We ran SevenNet-0 (machine-learned potential) on Lu6Al2O (Fm-3m) and found that its volume is 22.9 A^3/atom. When NaY2AgSe4 (P2/m) (-3% uniaxial strain along [010]) is calculated with PBEsol, the volume is 23.6 A^3/atom. We ran PBEsol on CaPbSO₆ (P312, #149) and found that its volume is 12.4 A^3/atom. We ran PET-OMat-S (machine-learned potential) on MoW3 (Immm) (-1% biaxial strain in the (010) plane) and found that its volume is 15.9 A^3/atom. When NbPt₂ (Immm, #71) (under uniaxial strain of +1% in the [010] direction) is calculated with HSE06, the volume is 15.7 A^3/atom. Measurements on unstrained NbPt2 (Immm) find a volume of 15.60 Å³/atom (diffraction). We ran vdW-DF-cx on SiTe₂ (Ibam, #72) and found that its volume is 32.1 A^3/atom. We ran PET-MAD-S 1.6 (machine-learned potential) on In₄GaP₅ (I-4, #82) and found that its volume is 24.5 A^3/atom. We ran PBEsol on KAgO (P4/nmm, #129) and found that its volume is 16.8 A^3/atom. Measurements on KAgO (I-4m2) find a volume of 22.34 Å³/atom (diffraction). When Cu2CdSnTe4 (I-42m) (+2.25% uniaxial strain along [100]) is calculated with PBEsol, the volume is 29.6 A^3/atom. We ran r²SCAN on ScS₂ (C2/m, #12) and found that its volume is 19.7 A^3/atom. We ran r²SCAN on CsRbK₂OI₂ (I4mm, #107) and found that its volume is 38.9 A^3/atom. When SrLaAu₂P₂ (P-3m1, #164) (under uniaxial strain of -1.2% in the [11-20] direction) is calculated with PBEsol, the volume is 22.0 A^3/atom. When TiNiAl₂ (P4/mmm, #123) is calculated with LDA, the volume is 13.4 A^3/atom. We ran r²SCAN on MgTaRh₂ (Fm-3m, #225) and found that its volume is 15.3 A^3/atom. We ran EAM (force field) on WAl5 (R32) (+2.4% uniaxial strain along [1-100]) (remark: doubtful: it relaxed to a cell whose proportions differ from the given one's by over 8%) and found that its volume is 17.2 A^3/atom. We ran HSE06 on Nb₄Co₄Ga₂BiSb (I-4, #82) and found that its volume is 16.4 A^3/atom. When VInF3 (Pm-3m) is calculated with SevenNet-0 (machine-learned potential), the volume is 16.0 A^3/atom. We ran r2SCAN+SOC on nine-layer rhombohedral BaRuO₃ (under uniaxial strain of -1.2% in the [11-20] direction) and found that its volume is 13.7 A^3/atom. In the lab, unstrained BaRuO3 (R-3m) shows a volume of 13.78 Å³/atom (diffraction). We ran PBEsol on LiYAuAl (F-43m, #216) and found that its volume is 18.0 A^3/atom. We ran HISS on Mg₂Sc₂MoWO₈ (C2/m, #12) (pressure: 15 GPa) (remark: not the ground state) and found that its volume is 10.8 A^3/atom. We ran PET-OMat-S (machine-learned potential) on Ti₄Fe (I4/m, #87) (pressure: 12 GPa) and found that its volume is 14.2 A^3/atom. We ran r²SCAN on Ti4AuInN2 (P-6m2) and found that its volume is 13.8 A^3/atom. We ran vdW-DF3-opt2 on SnO (P213) and found that its volume is 18.3 A^3/atom. As measured, SnO (P4/nmm) has a volume of 17.46 Å³/atom (diffraction). We ran rMS-RPBEl on SnAu₂Sb (Pm, #6) and found that its volume is 22.0 A^3/atom. We ran rMS-RPBEl on α-Sr2VO4 (I4/mmm) (+1% biaxial strain in the (001) plane) and found that its volume is 13.7 A^3/atom. Experimentally, unstrained Sr2VO4 (I4/mmm) has a volume of 13.22 Å³/atom (diffraction). When TlO₃Cl (R3m, #160) is calculated with PBEsol, the volume is 16.8 A^3/atom. We ran PBEsol on GaN (P4₂/mnm, #136) (pressure: 12 GPa) and found that its volume is 11.2 A^3/atom. When GaN (P63mc) at ambient pressure is measured, the volume is 11.52 Å³/atom (diffraction). When Hf₄InGaN₂ (P-6m2, #187) is calculated with PBEsol, the volume is 15.8 A^3/atom. We ran PBEsol on ZrCuAl (Imma) and found that its volume is 15.9 A^3/atom. We ran LDA on Cd₃SeSTe (C222₁, #20) and found that its volume is 28.3 A^3/atom. When ScTiZr₆Cu₄ (I4mm, #107) is calculated with HSE06, the volume is 18.9 A^3/atom. We ran r²SCAN on Na2Ga2SSe3 (C2) and found that its volume is 25.4 A^3/atom.